First-principles data

We ran LDA on wurtzite CdO and found that its volume per atom is 15.8 Å³/atom. Measurements on CdO (Fm-3m) find a volume of 12.95 Å³/atom (diffraction).
When orthorhombic NiSi [No. 59] (at 4 GPa) is calculated with GFN1-xTB (tight binding) (remark: doubtful: it relaxed to a cell whose proportions differ from the given one's by over 8%), the volume per atom is 13.0 Å³/atom. Measurements on NiSi (Pnma) at ambient pressure find a volume of 12.10 Å³/atom (diffraction).
When monoclinic Al6RhRu2 [No. 12] (at 15 GPa) is calculated with TPSS, the volume per atom is 15.3 Å³/atom.
When monoclinic ordered Sn0.5Ge0.25Si0.25 [No. 6] (-3% uniaxial strain along [001]) is calculated with LDA, the volume per atom is 26.8 Å³/atom.
When rhombohedral AlInO3 [No. 146] is calculated with LDA, the volume per atom is 10.6 Å³/atom.
We ran MACE-MPA-0+D3(BJ) (machine-learned potential) on α-F2HK and found that its volume per atom is 13.9 Å³/atom. When it is measured, the volume is 13.68 Å³/atom (diffraction).
We ran PBE+D3(BJ) on orthorhombic ordered LiGa0.5Al1.5 [No. 47] and found that its volume per atom is 16.8 Å³/atom.
We ran ADP (force field) on fcc Ni (at 12 GPa) and found that its volume per atom is 10.3 Å³/atom. In the lab, Ni (Fm-3m) at ambient pressure shows a volume of 10.94 Å³/atom (293 K, diffraction).
We ran PET-OMat-S (machine-learned potential) on orthorhombic ordered Hf0.75Zr0.25N [No. 44] (+1% uniaxial strain along [010]) and found that its volume per atom is 11.9 Å³/atom.
We ran PBEsol on tetragonal Bi2O2Se [No. 139] (+1.5% uniaxial strain along [001]) and found that its volume per atom is 18.4 Å³/atom. As measured, unstrained Bi2O2Se (I4/mmm) has a volume of 18.49 Å³/atom (diffraction).
We ran revTPSS on rhombohedral FeO3Sb [No. 160] and found that its volume per atom is 12.9 Å³/atom.
We ran PBEsol on orthorhombic VZr [No. 65] and found that its volume per atom is 17.3 Å³/atom.
We ran r2SCAN on orthorhombic Cu5IrMoTi3 [No. 38] (at 8 GPa) and found that its volume per atom is 13.2 Å³/atom.
When trigonal ordered Sn0.25Si0.75 [No. 156] (+1.6% biaxial strain in the (0001) plane) is calculated with PBE, the volume per atom is 24.6 Å³/atom.
When hexagonal AlAu2Mg [No. 194] is calculated with r2SCAN, the volume per atom is 17.9 Å³/atom.
We ran PBE+D3(BJ) on 1T-HfSe2 [No. 164] and found that its volume per atom is 24.2 Å³/atom.
We ran PBEsol on rhombohedral Fe3Y [No. 166] (-0.75% uniaxial strain along [0001]) and found that its volume per atom is 14.2 Å³/atom.
When orthorhombic Cl3CsPb [No. 62] is calculated with PBEsol, the volume per atom is 32.5 Å³/atom. As measured, Cl3CsPb (Pm-3m) has a volume of 35.22 Å³/atom (diffraction).
We ran revTPSS on rhombohedral CSiTaZr [No. 160] and found that its volume per atom is 14.8 Å³/atom.
When gamma''-FeN (+2.4% biaxial strain in the (001) plane) is calculated with PBEsol, the volume per atom is 9.3 Å³/atom. As measured, unstrained FeN (F-43m) has a volume of 9.99 Å³/atom (diffraction).
We ran WC on O3SiZn ilmenite and found that its volume per atom is 9.0 Å³/atom. Experimentally, O3SiZn (C2/c) has a volume of 11.05 Å³/atom (diffraction).
We ran PBE on hexagonal AlGa2Sb3 [No. 186] and found that its volume per atom is 30.1 Å³/atom.
We ran optB86b-vdW on cubic LaAlO3 [Pm-3m] (+1% biaxial strain in the (001) plane) and found that its volume per atom is 11.0 Å³/atom. Experiment gives unstrained LaAlO3 (Pm-3m) a volume of 11.08 Å³/atom (diffraction).
When fluorite-type Cl2Sr is calculated with SevenNet-l3i5 (machine-learned potential), the volume per atom is 29.1 Å³/atom. In the lab, it shows a volume of 28.30 Å³/atom (diffraction).